First-principles data

SrCaZrTiO6 (P-42c) (+2% uniaxial strain along [001]) was studied in PET-OMAD-S (machine-learned potential), where its cell volume per atom equals 12.5 Å3/atom.
Within r2SCAN+D3(BJ), Ge4Si5C3 (P3m1) (at 6 GPa) is found to have a change in cell volume of -5.310 %.
NbFe6Ge6 (P6/mmm) (magnetic ordering: ferromagnetic) was studied in revPBE, where its cell volume per atom equals 13.9 Å3/atom. When NbFe6Ge6 (P6/mmm) is measured, the volume is 13.40 Å³/atom (diffraction).
Within DFT (PBEsol), silicon(IV) oxide (SiO2) (P1) (under biaxial strain of +1% in the (001) plane) is found to have a cell volume per atom of 17.4 Å3/atom. Experiment gives unstrained SiO2 (P1) a volume of 14.74 Å³/atom (diffraction).
A sheet of W2MoS6 was studied in HSE03, where its electron affinity χ equals 3.79 eV.
Within DFT (r2SCAN), BaBe3O4 (P-62c) is found to have a directionally averaged hole effective mass (harmonic mean) of 1.633 mₑ, a VRH shear modulus G of 82.14 GPa, an aggregate Young's modulus Y (VRH) of 207.0 GPa, an elastic tensor component C11 of 286.7 GPa and an elastic tensor component C12 of 100.7 GPa.
Within DFT (PBE), GaAl2PAs2 (P3m1) (ε_[0001] = -1%, uniaxial) is found to have a computed smallest valence-to-conduction band gap at the same k-point of 1.257 eV.
Within TPSS, NbWAl10 (R-3) is found to have a density of states within about 0.4 eV of the Fermi energy of 0.215 states/eV per atom.
Within B3LYP, TaVO5 (I4mm) is found to have a computed smallest valence-to-conduction band gap at the same k-point of 1.687 eV.
Within DFT (LDA), AlCNi3 (Pm-3m) (under biaxial strain of -2.25% in the (001) plane) is found to have a density of states within about 0.2 eV of the Fermi energy of 0.380 states/eV per atom, an energy relative to the unstrained structure of 17.62 meV atom⁻¹ and a half-trace of the in-plane stress tensor (compression negative) of -13.04 GPa.
W2Mo2S7Se (P3m1) (at 1 GPa) was studied in r2SCAN+D3(BJ), where its change in cell volume equals -1.973 %.
CsInCl2 (Cmcm) was studied in DFT (PBE), where its cell volume per atom equals 37.9 Å3/atom.
Within PET-OMAD-S (machine-learned potential), Al2Au (I4/mcm) (+1.5% biaxial strain in the (110) plane) is found to have an energy relative to the unstrained structure of 2.249 meV atom⁻¹ and a half-trace of the in-plane stress tensor (compression negative) of 1.271 GPa.
Within DFT (r2SCAN), a sheet of ordered W0.25Mo0.75O3 (+2% equibiaxial in-plane strain) is found to have a directionally averaged hole effective mass (harmonic mean) of 1.280 mₑ, an energy relative to the unstrained structure of 5.247 meV atom⁻¹ and a mean normal membrane stress (tension positive) of 3.133 N/m.
Within DFT (LDA), NiPdOSe (Cm) is found to have a heat of formation of -0.45 eV/atom.
MgCdZn2S4 (P3m1) (-3% uniaxial strain along [0001]) was studied in MACE-MPA-0 (machine-learned potential), where its energy relative to the unstrained structure equals 5.571 meV atom⁻¹ and its uniaxial tensile stress (negative in compression) equals -2.582 GPa.
Within DFT (PBEsol), ordered Hf0.25Zr0.75Se2 (C2/c) is found to have a mean first-shell distance ⟨R⟩ for the Se site of 3.004 Å.
body-centered cubic gold was studied in LDA (VWN), where its density of states within about 0.2 eV of the Fermi energy equals 0.295 states/eV per atom and its ⟨v_F⟩ equals 13.65 10⁵ m/s.
Sr2OI2 (Cmmm) was studied in DFT (PBEsol), where its cell volume per atom equals 30.4 Å3/atom. Experiment gives Sr2OI2 (Ibam) a volume of 31.09 Å³/atom (173 K, diffraction).
PbGeSTe (Pmmn) was studied in DFT (PBE), where its mass density equals 6.694 g cm⁻³, its average nearest-neighbor distance equals 2.914 Å, its lattice parameter along the a axis equals 4.236 Å, its b-axis lattice constant equals 6.029 Å, its unit cell dimension c equals 8.537 Å and its average Ge-site bond length (6 nearest neighbors) equals 2.949 Å.
Within PET-OMat-S (machine-learned potential), MnTi2SnO6 (R3) is found to have a cell volume per atom of 11.9 Å3/atom.
Sc2InN3 (Immm) was studied in DFT (PBEsol), where its effective mass of electrons equals 0.41 mₑ.
Within DFT (PBE), PbZnSSe (P4/mmm) (external pressure of 2 GPa) is found to have a cell volume per atom of 22.8 Å3/atom.
LaTeCl (P4/nmm) (ε_[110] = -2.4%, uniaxial) was studied in DFT (r2SCAN), where its effective mass of electrons equals 0.43 mₑ.